With r2SCAN meta-GGA, we obtain for MnCmOTe2 [C2/m] a plasma frequency of 2.28 eV, a rms Fermi velocity of 4.56 ×10⁵ m/s, a resistivity times mean free path of 46.1 ×10⁻¹⁶ Ω m², a lowest plasma frequency of 1.72 eV, a highest plasma frequency of 2.81 eV and a resistivity times mean free path along best axis of 32.7 ×10⁻¹⁶ Ω m². With HSE06 hybrid DFT, we obtain for Ba3CeSe7 [Imm2] a calculated band gap of 1.75 eV. With r2SCAN meta-GGA, we obtain for MgZr2S4 [P2/m] a reflectance (450 nm) of 32 %, a reflectance (550 nm) of 16 %, a reflectance (633 nm) of 9 % and a reflectance (650 nm) of 12 %. Calculations on C18H14BrNO [P21] with r2SCAN+rVV10 yield an electron mass (along a) of 0.72 m_e and an electron mass (along b) of 11 m_e. Calculations on La3As2Se [P-3m1] with r2SCAN+rVV10 yield a plasma frequency of 3.54 eV, a rms Fermi velocity of 6.74 ×10⁵ m/s, a resistivity times mean free path of 27.1 ×10⁻¹⁶ Ω m², a lowest plasma frequency of 3.16 eV, a highest plasma frequency of 3.71 eV and a resistivity times mean free path along best axis of 24.9 ×10⁻¹⁶ Ω m². With HSE06 hybrid DFT, we obtain for C7H12AgBrN2O7S [P-1] a calculated band gap of 3.64 eV. Calculations on WRh5Ga4 [P4/mmm] with r2SCAN meta-GGA yield a colour CIELAB (L*) of 77, a colour CIELAB (a*) of 2, a colour CIELAB (b*) of 2 and a colour CIELAB (C*) of 3. With r2SCAN meta-GGA, we obtain for Pt2As2O7 [Fd-3m] an electrons per atom (filled shells, O 2p) of 4.8 and a band centre from the valence band top (filled shells, O 2p) of -4.76 eV. With r2SCAN+rVV10, we obtain for C2H5N2Cl [Cmc21] an energy above hull of 218 meV/atom, a cohesive energy of 4.06 eV/atom and a density of 1.47 g/cm³. Calculations on Fr2MoF6 [I4/mmm] with r2SCAN+U shifted to the HSE06 gap yield a refractive index at 589 nm (across c) of 1.59 and a refractive index at 589 nm (along c) of 1.56. Calculations on ZnTe [P42/mnm] with r2SCAN+rVV10 yield a mean electron effective mass of 0.17 electron masses. In experiments on ZnTe (F-43m), the electron mass is 0.13 m_e. Calculations on CuAuAl2S4 [I-42m] with r2SCAN meta-GGA yield a formation energy of -0.81 eV per atom.